Q: What does PBEsol give for double perovskite Ba2CoWO6?
A: The unit-cell parameter a is 8.016 angstrom.
In the lab, it shows a = 8.106 Å (cubic double perovskite, rock-salt ordered, 300 K, neutron powder diffraction).

Task: estimate the rev-vdW-DF2 result for Cs3Bi2I6Cl3 in P-3m1.
Answer: unit-cell parameter a 8.244 angstrom and c lattice constant 9.973 angstrom
As measured, Cs3Bi2I6Cl3 (P-3m1) has a = 8.244, c = 10.034 Å (trigonal layered <111> halide perovskite, 300 K, synchrotron powder XRD refinement).